According to DFT-HSE06, wurtzite GaAs (P63mc) has a calculated E$_g$ of 1.45 eV. Measurements on GaAs (phase not stated) find a band gap of 1.43 eV (near room temperature).
At the DFT-PBEsol level, CGe$_2$SnV$_2$ (I$\bar{4}$m2) shows an average volume per atom of 17.4 Å3/atom.
At the PET-MAD-S 1.6 (machine-learned potential) level, orthorhombic B$_4$Fe shows an average volume per atom of 7.1 Å3/atom. Measurements on B4Fe (Pnnm) find a volume of 7.28 Å³/atom (diffraction).
At the rev-vdW-DF2 level, MgO shows an average volume per atom of 9.4 Å3/atom. In experiments on it, the volume is 9.34 Å³/atom (296 K, diffraction).
At the DFT-r2SCAN level, HgPt$_3$ (Pm$\bar{3}$m) shows a frequency of the lowest Γ-point optical mode (negative values denote imaginary frequencies) of 95.51 cm^-1.
According to PET-MAD-S 1.6 (machine-learned potential), InP$_3$Sc$_2$ (P$\bar{6}$m2) (at 5 gigapascals) has an average volume per atom of 19.1 Å3/atom.
At the PET-OMat-S (machine-learned potential) level, AsMnNaO$_4$ (Pnma) (sheared by +3.6% between the [010] and [100] axes) (remark: not the ground state) shows an energy relative to the unstrained structure of 2.049 meV atom⁻¹ and a τ of 1.359 GPa.
At the DFT-PBEsol level, Li$_8$O$_6$Pb (R$\bar{3}$) shows an average volume per atom of 9.2 Å3/atom. When it is measured, the volume is 9.24 Å³/atom (diffraction).
According to DFT (LDA), HfSSe (P3m1) has a m$_h$* (harmonic average over directions) of 0.255 m_e.
According to DFT-PBE, LuNaO$_2$ (R$\bar{3}$m) has an average volume per atom of 13.6 Å3/atom.
According to PBE+D3(BJ), LiGaSSe (P3m1) (-1% biaxial strain in the (0001) plane) has an average volume per atom of 20.6 Å3/atom.
According to DFT-PBE, NaBiS2 (R-3m) (-0.8% biaxial strain in the (0001) plane) has an energy relative to the unstrained structure of 1.024 meV atom⁻¹ and a mean in-plane stress σ$_∥$ (positive = tensile) of -0.760 GPa.